| Compound | Symmetry | System | Method | Remark | Result | experiment |
|---|---|---|---|---|---|---|
| InAlPSb | Pmm2 | - | DFT-PBE | - | lattice constant a 4.249 Å; unit-cell edge length b 4.325 Å; lattice constant c 6.086 Å | - |
| TaNbN2 | Imm2 | (100) surface, 5.9 Å film | SevenNet-l3i5 (machine-learned potential) | - | surface energy per unit area 2.8 J m⁻² | - |
| HfCoNiSi2 | C2/m, no. 12 | neutral silicon vacancy (next to 1 Co, 3 Ni and 1 Si), 30-atom cell, from the pure elements | DFT-PBEsol | - | energy of formation 2.8 eV | - |
| BC2As | Pmm2, no. 25 | under +1% of biaxial strain in the (100) plane | PBE+D3(BJ) | - | density of states within about 0.4 eV of the Fermi energy 0.025 states/eV per atom | - |
| MgZnO2 | P4/mmm | - | rigid-ion Morse (force field) | - | V/N 9 Å^3/atom | - |
| gamma-MoC | P-6m2 | (11-20) surface, 8.8 Å film | DFT-PBE | - | density of states within about 0.2 eV of the Fermi energy 0.466 states/eV per atom | - |
| L10 NiFe (110) | P4/mmm, no. 123 | 3.5 Å film | DFT-PBEsol | - | net spin moment 1.8 μB per atom | - |
| Bi2Te3 | R-3m, no. 166 | - | HSE03 | - | calculated E_g (direct) 0.451 eV | smallest direct gap 0.18 eV |
| ZrNbCN | P4/mmm | neutral O interstitial, 32-atom cell, from the pure elements | MACE-MPA-0 (machine-learned potential) | - | energy of formation 0.6 eV | - |
| NaAgO (110) | F-43m, no. 216 | 5.9 Å film | DFT-PBEsol | - | surface energy per unit area 0.3 J m⁻² | - |
| V2RuCoSi2 (100) | Pmn2_1, no. 31 | 3.7 Å film | DFT-PBE | - | nearest-neighbor distance averaged over all atoms 2.327 Å; film thickness measured between the outermost atomic centers 2.652 Å; closest atom–atom distance 2.286 Å | - |
| LuHf2Zr | P-6m2, no. 187 | - | DFT-PBEsol | - | density of states within about 0.4 eV of the Fermi energy 0.941 states/eV per atom | - |
| MoP | P6_3/mmc, no. 194 | - | DFT (LDA) | - | V/N 14 Å^3/atom | MoP (P-6m2): volume 14.35 Å³/atom (diffraction) |
| NbWS3Se | Pmm2, no. 25 | - | SCAN | doubtful: it includes the strain energy of another functional's geometry | E_form -0.9 eV/atom | - |
| InGa2As2Sb (11-20) | P3m1, no. 156 | 4.2 Å film | PET-OMAD-S (machine-learned potential) | - | surface energy per unit area 0.5 J m⁻² | - |
| TiAlO3 | R3c, no. 161 | - | revPBE | - | net spin moment 0.2 μB per atom | - |
| HfSTe | P6_3mc, no. 186 | free-standing 2D crystal, 2 layers | DFT-PBE | - | density of states within about 0.2 eV of the Fermi energy 0.303 states/eV per atom | - |
| Bi2Sb2S3Te3 | - | neutral tellurium vacancy (site 1 of 3) in a sheet, 20-atom cell, from the pure elements | DFT-PBE | - | energy of formation 1.4 eV | - |
| Si2GeSn | R3m, no. 160 | boron at the silicon position (next to 1 Ge and 3 Sn), 1 in 14 | DFT-PBE | - | energy of substitution 0.7 eV | - |
| HfZr3 (11-20) | P-6m2, no. 187 | 4.8 Å film | DFT-r2SCAN | - | WF 3.2 eV | - |
| CoFe (11-20) | R-3m, no. 166 | 7.6 Å film | DFT-PBE | - | nearest-neighbor distance averaged over all atoms 2.423 Å; film thickness measured between the outermost atomic centers 6.340 Å; closest atom–atom distance 2.366 Å | - |
| Ag2CdHgAs2S6 | P1 | - | DFT-PBEsol | - | mixing energy relative to AgHgAsS3 and AgCdAsS3 in the Cc structure 0.261 meV/atom | - |
| Be3CdS3Se (11-20) | R3m, no. 160 | 9.0 Å film | DFT-PBEsol | - | surface energy per unit area 0.2 J m⁻² | - |
| WMoS4 | - | free-standing 2D crystal | DFT-PBE | - | ionization potential (IP) 5.7 eV | - |
| ZrTiFe2H2 (010) | Amm2, no. 38 | 6.0 Å film | DFT-PBE | - | density of states within about 0.2 eV of the Fermi energy 0.621 states/eV per atom; near-E_F spin polarization -0.07 % | - |
| AgO4I (100) | I-42m, no. 121 | 10.4 Å film | DFT-PBEsol | - | E_vac − E_CBM 6.4 eV | - |
| IrO2 | P42/mnm | (001) surface, 8.0 Å film | rVV10 | - | calculated energy gap 0.0 eV | bulk IrO2 (rutile, P42/mnm): band gap 0 eV (metallic, no gap) |
| TiVO4 (010) | Cmmm, no. 65 | 13.0 Å film | PET-OMat-S (machine-learned potential) | - | surface energy per unit area 0.4 J m⁻² | - |
| CsCl-type PtAl (110) | - | 8.7 Å film | DFT (LDA) | - | surface energy per unit area 1.4 J m⁻² | - |
| zinc-blende AlAs | - | neutral copper interstitial, 54-atom cell, As-rich | DFT-PBE | doubtful | energy of formation 1.8 eV | - |
| rock-salt CsCl | Fm-3m, no. 225 | - | PET-MAD-S 1.6 (machine-learned potential) | - | V/N 43 Å^3/atom | volume 43.24 Å³/atom (diffraction) |
| PbHgSeTe | P6_3mc, no. 186 | free-standing 2D crystal, 2 layers | LAK | - | calculated energy gap 0.3 eV | - |